pyrite-type SiP2 (Pa-3, #205) by r2SCAN => electron-phonon coupling constant λ 0.165, electrons' mean free path at 300 K 19.38 nm
CuAuSn (I4/mmm, #139) by HSE06 => formation energy -0.11 eV/atom
BaSrSe2O6 (R-3, #148), +0.5% uniaxial strain along [1-100] by MACE-MPA-0 (machine-learned potential) => volume 18.8 Å³/atom
Mg2Zn2SSe3 (P3m1, #156), +2% uniaxial strain along [11-20], other dimensions held by PBEsol => static dielectric constant 9.0
NbNi5 (F-43m), at 4 GPa by r2SCAN => lowest optical phonon at the zone centre (negative if imaginary) 104.9 cm⁻¹
MgCd3Hg2Se2Te4 (P1) by GW (G0W0 from HSE06) => computed band gap 1.27 eV
HfZr2Se3Te3 (P3m1), at 3 GPa by r²SCAN+D3(BJ) => volume 25.8 Å³/atom
TaAsSe (Pbcm, #57) by TM => volume 18.9 Å³/atom
AgRbBi2S4 (C2, #5) by PBEsol (remark: doubtful) => hole mass (harmonic mean over directions) 0.714 m_e
HfAs (P4/nmm, #129) by PBEsol => phonon-limited resistivity at 300 K 24.0 μΩ cm
CaGaAlS4 (Cmcm, #63) by PBEsol => mean electron effective mass 0.49 m_e
SrSiF6 (R-3, #148) by HSE06+BSE => binding energy of the lowest direct exciton 2.005 eV, energy of the lowest bright exciton 8.574 eV, refractive index at 589 nm with excitons 1.459
Ta7Cr (Cmmm) by r2SCAN => computed band gap 0.00 eV
Zn2InGa3O8 (R-3m, #166) by evGW0@r²SCAN => computed smallest direct gap 4.262 eV
AuIn2 (Fm-3m), -0.8% uniaxial strain along [111] by r²SCAN+SOC => density of states within about 0.2 eV of the Fermi level 0.326 states/eV per atom, mean Fermi velocity 11.52 10⁵ m/s, energy relative to the unstrained cell 0.096 meV/atom, uniaxial stress, positive in tension -0.305 GPa
Sr2Cu2Ga (Immm, #71) by rSCAN (remark: doubtful: it includes the strain energy of another functional's geometry) => formation energy -0.19 eV/atom
IrCu2Al3 (Cmmm, #65) by r²SCAN+rVV10 => volume 13.0 Å³/atom
Pt3Cu2Ge (Cmmm, #65) by HSE06 (remark: without LO-TO splitting) => highest zone-center phonon frequency 211 cm-1
In3AlN3As (Pmm2, #25) by PET-OMat-S (machine-learned potential) => volume 17.4 Å³/atom
Zr2TeSe (Imma, #74) by HISS => density of states within about 0.4 eV of the Fermi level 0.474 states/eV per atom, highest zone-centre vibration of the computed cell 227.3 cm⁻¹
ZrS (P4/nmm, #129) by r2SCAN => volume 18.0 Å³/atom; vs experiment: volume 19.88 Å³/atom (diffraction)
Ca2CdZnSe2S2 (C2, #5) by r2SCAN => static dielectric constant 8.0
Nb5Ir (Cmmm, #65) by r²SCAN-L => formation energy -0.26 eV/atom
Ba2CdBiAs (Cmc21, #36) by r2SCAN => volume 36.4 Å³/atom